Computed values

formula, space group, case, functional, remark, work function [eV], experimental value
B2 NiAl, Pm-3m, "(110) surface, 10.2 Å film", PBE, -, 4.75, "work function = 4.81 eV (CsCl structure (B2), (110) face, photoemission low-energy cutoff)"
NiCo2Si6, No. 139, "(100) surface plane, thickness t = 7.6 Å", PBE, -, 4.99, -
NiPdGe2, No. 11, "(010) surface plane, thickness t = 5.3 Å", PBE, -, 4.40, -
L11 CuNi, -, "(11-20) surface plane, thickness t = 7.4 Å", PBEsol, -, 4.54, -
Heusler MnNi2Sn, Fm-3m, "(110) surface, 4.2 Å film", PBEsol, -, 4.45, -
Al2GaCo2, No. 156, "(11-20) surface plane, thickness t = 4.0 Å", PBEsol, -, 4.51, -
Ge4H, -, "free-standing 2D crystal, H → Cl in the outermost H layer", PBE, -, 5.89, -
graphite (C), P63/mmc, "sheet, 2 layers", LDA, doubtful, 4.52, "C (graphene, P63/mmc): work function = 4.6 eV (monolayer)"
NiAs-type CuSn, -, "(10-10) surface plane, thickness t = 3.6 Å", r²SCAN, -, 4.41, -
titanium monosilicide, No. 65, "(100) surface plane, thickness t = 10.8 Å", LDA, -, 4.09, -
Mo2HfS6, -, free-standing 2D crystal, AM05, -, 5.39, -
white tin (elemental tin), -, "(101) surface plane, thickness t = 11.3 Å", LDA, -, 4.29, "Sn (β (white), I41/amd): work function = 4.42 eV (photoelectric)"